Calculated properties

Q: What does r²SCAN give for ordered Ba$_{0.5}$Sr$_{0.5}$NbO$_3$ (Fm$\bar{3}$m, #225) (+1.5% (001) biaxial strain)?
A: The atomic volume is 14 Å³/atom.

Q: What does r²SCAN give for defect chalcopyrite CdGa2Se4 (I-4) (-1% biaxial strain in the (001) plane)?
A: The atomic volume is 26 Å³/atom.
As measured, unstrained CdGa2Se4 (I-4) has a volume of 25.28 Å³/atom (diffraction).

Q: What does HSE give for MoReTe$_4$ (P$\bar{6}$m2, #187) (pressure: 0.5 GPa)?
A: The net spin moment is 0.2 μB per atom.

Task: estimate the GGA-PBEsol result for Mn$_3$RhN (Pm$\bar{3}$m, #221) (remark: doubtful).
Answer: density of states N(E) averaged over approximately E$_F$ ± 0.2 eV 1.293 states/eV per atom

Q: What does PBE0@PBE give for an ultrathin sheet of WSe$_2$?
A: The calculated direct band gap is 2.676 eV.

Q: What does LDA+U give for ordered VW$_{0.5}$Mo$_{0.5}$Se$_4$ (P$\bar{6}$m2, #187) (using the V$_2$WMoS$_8$ cell parameters)?
A: The calculated band gap is 0.0 eV.

Q: What does LDA (VWN) give for ZrMoN2 (P-3m1)?
A: The density of states N(E) averaged over approximately E$_F$ ± 0.2 eV is 0.315 states/eV per atom and the average Fermi velocity is 3.635 10⁵ m/s.

Task: estimate the GGA-PBEsol result for ordered Cd$_{0.5}$Zn$_{0.5}$Te (R3m, #160).
Answer: density 5.845 g/cc, mean nearest-neighbour distance 2.670 angstrom, cell length a 4.421 angstrom, c lattice constant 21.80 angstrom and min. NN distance for Cd 2.764 angstrom

Task: estimate the GGA-PBEsol result for ZrSi$_2$ (I4/mmm, #139) (remark: doubtful: it includes the strain energy of another functional's geometry).
Answer: energy per atom referenced to the Cmcm structure 266.4 meV per atom

Task: estimate the GGA-PBEsol result for RbNaCuBr4 (I-4m2).
Answer: density of states N(E) averaged over approximately E$_F$ ± 0.2 eV 0.396 states/eV per atom, spin polarization P close to the Fermi level 14.28 % and largest local magnetic moment (spin contribution) 0.198 Bohr magnetons

Q: What does GGA-PBE give for ScGaAl2O6 (R3) (+1.5% biaxial strain in the (0001) plane)?
A: The lowest Γ-point phonon frequency excluding acoustic modes (imaginary reported as negative) is 177.6 1/cm.

Q: What does GGA-PBE give for Cs$_2$NaAuCl$_6$ (I4/mmm, #139) (+1.2% (110) biaxial strain) (remark: doubtful)?
A: The harmonic mean of the directional hole effective masses is 2.447 m_e.

Task: estimate the SevenNet-0+D3(BJ) (machine-learned potential) result for YSc$_3$O$_6$ (R3, #146) (uniaxial ε_[0001] = +2.4%, ε$_⊥$ = 0).
Answer: strain energy per atom 3.714 meV per atom and stress along the uniaxial loading direction (positive for tension) 3.780 GPa

Q: What does MACE-MPA-0 (machine-learned potential) give for Mo (Im-3m)?
A: The polycrystalline shear modulus in the Voigt-Reuss-Hill approximation is 109.5 GPa, the Hill Young's modulus E$_H$ is 293.5 GPa, the second-order elastic constant C$_{11}$ is 515.8 GPa, the second-order elastic constant C$_{12}$ is 202.8 GPa and the second-order elastic constant C$_{44}$ is 85.86 GPa.
Experiment gives Mo (Im-3m) a shear modulus of 122 GPa (298 K), a Young's modulus of 324 GPa (bcc, 298 K), a C11 of 459 GPa (single crystal, 298 K), a C12 of 163 GPa (body-centered cubic, quoted earlier experiment) and a C44 of 110 GPa (single crystal, 293 K, ultrasonic).

Task: estimate the MACE-MPA-0 (machine-learned potential) result for AlB2-type ThAl$_2$ (+1.2% [0001] uniaxial strain).
Answer: strain energy per atom 0.598 meV per atom and stress along the uniaxial loading direction (positive for tension) 0.712 GPa

Q: What does LDA (VWN) give for Hf3NbO8 (Pm-3m) (at 1.5 GPa) (remark: doubtful: the average over energy may be far from the value at the Fermi level itself, and can even change the other way)?
A: The density of states N(E) averaged over approximately E$_F$ ± 0.4 eV is 0.325 states/eV per atom.